DFT results

FeB-type titanium monosilicide by PBE → cell volume per atom 14.9 Å³/atom
LuSc2F9 [Cmmm, No. 65] by PET-MAD-S 1.6 (machine-learned potential) → arithmetic mean of the Voigt and Reuss shear moduli 37.67 GPa, polycrystalline Young's modulus (Hill) 99.00 GPa, isotropic Poisson ratio (VRH) 0.314, longitudinal wave velocity of the polycrystalline aggregate 6.313 km s⁻¹, polycrystalline transverse sound velocity 3.288 km s⁻¹, θD from elastic constants 423.4 K
Sn3SSe5 [P3m1], +1% biaxial strain in the (0001) plane by PBE+D3(BJ) → length of lattice vector a 3.850 Å, cell parameter along the c axis 17.72 Å, D_calc 5.715 g/cm³, average nearest-neighbor distance 2.712 Å, shortest Se–neighbor distance in the first coordination shell 2.728 Å, longest Se–neighbour distance in the first coordination sphere 2.735 Å
SnGeSeTe [P4mm], +3% uniaxial strain along [100] by WC → calculated band gap Eg 0.00 eV
Pb2TiTaO6 [P4/mmm, No. 123], under uniaxial strain of -1% in the [100] direction by LDA → mean density of states in a window of roughly ±0.2 eV centred on EF 0.292 states/eV per atom
platinum by LDA → cell volume per atom 14.7 Å³/atom; vs experiment: volume = 15.08 Å³/atom (diffraction)
ZrPtSi [F-43m, No. 216] by PET-OMat-S+D3(BJ) (machine-learned potential) (remark: without LO-TO splitting) → highest Γ-point phonon frequency 270 cm-1
CdHfSi2O7 [C2, No. 5] by PBE → calculated band gap Eg 3.80 eV
Co2Ni2SnSi7 [Fmm2, No. 42] by PET-OMat-S (machine-learned potential) → arithmetic mean of the Voigt and Reuss shear moduli 48.91 GPa, polycrystalline Young's modulus (Hill) 132.2 GPa
MoGe2 [Pnma], +3.6% uniaxial strain along [100], other dimensions held by PBE → mean density of states in a window of roughly ±0.4 eV centred on EF 0.169 states/eV per atom
Ga3V3N8 [P-6], +1.6% uniaxial strain along [11-20] by r²SCAN → strain energy Es 1.333 meV per atom, uniaxial stress (tension positive) 2.106 GPa
Pt2GeSi [Pmc2_1, No. 26] by MACE-MPA-0 (machine-learned potential) → cell volume per atom 16.0 Å³/atom
ZrTaN2 [P-3m1, No. 164] by r²SCAN (remark: without LO-TO splitting) → highest Γ-point phonon frequency 482 cm-1
InGaSb2 [P3m1, No. 156], ε_biax = -3.6% in the (10-10) plane by PBEsol → calculated band gap Eg 0.00 eV; vs experiment: unstrained Ga0.5In0.5Sb (alloy, F-43m): band gap = 0.43 eV
Sn3STe2 [P-3m1, No. 164], under uniaxial strain of +1% in the [0001] direction by PBEsol → strain averaged over the two transverse directions -0.317 %
WMoS2Te2 [P-6m2], +1.5% shear strain between [11-20] and [0001] by MACE-MPA-0+D3(BJ) (machine-learned potential) → lowest q = 0 optical phonon frequency ν_opt (minus sign if imaginary) 15.71 cm-1
AlN [Fm-3m], +2% uniaxial strain along [111] by SevenNet-l3i5 (machine-learned potential) → strain energy Es 6.240 meV per atom, uniaxial stress (tension positive) 11.88 GPa
Ba4CaZr5O15 [Cmmm, No. 65], under uniaxial strain of -1% in the [001] direction by rigid-ion Morse (force field) → cell volume per atom 14.5 Å³/atom
Ru3Rh [P-6m2, No. 187] by PBE → θD from elastic constants 510.1 K
niobium phosphide [P6_3/mmc, No. 194], NiAs-type before relaxation by PBEsol → cell volume per atom 15.5 Å³/atom
zinc sulfate [I-4, No. 82] by PBE → cell volume per atom 15.9 Å³/atom; vs experiment: ZnSO4 (Pnma): volume = 11.55 Å³/atom (diffraction)
CSi3 [P-4m2], +0.75% shear strain between [100] and [001] by LDA → mean density of states in a window of roughly ±0.2 eV centred on EF 0.142 states/eV per atom
spinel cadmium thioaluminate [Fd-3m, No. 227] by PBEsol → lowest q = 0 optical phonon frequency ν_opt (minus sign if imaginary) 96.40 cm-1
SnMoTe4 [P3m1, No. 156], 4 GPa by rev-vdW-DF2 → cell volume per atom 25.6 Å³/atom